Calculations on LaScNiO4 (I4mm) (under 6 GPa pressure) with DFT-PBEsol yield a change in volume of -3.333 %.

Calculations on zirconium dioxide (Pbcn) with SCAN yield a volume of 12 Å³ per atom. As measured, ZrO2 (P21/c) has a volume of 11.74 Å³/atom (diffraction).

Calculations on NaGaZr2O6 (P4/mmm) with MACE-MPA-0 (machine-learned potential) yield a formation energy of -2.3 eV per atom.

Calculations on Lu2LaAlO6 (I4/m) with DFT-PBEsol yield a density of 7.892 g/cm³, a mean distance to the nearest neighbour of 2.005 Å, a lattice constant a of 5.707 Å, a lattice constant c of 7.906 Å and a mean distance from the La site to its 6 nearest neighbours of 2.300 Å.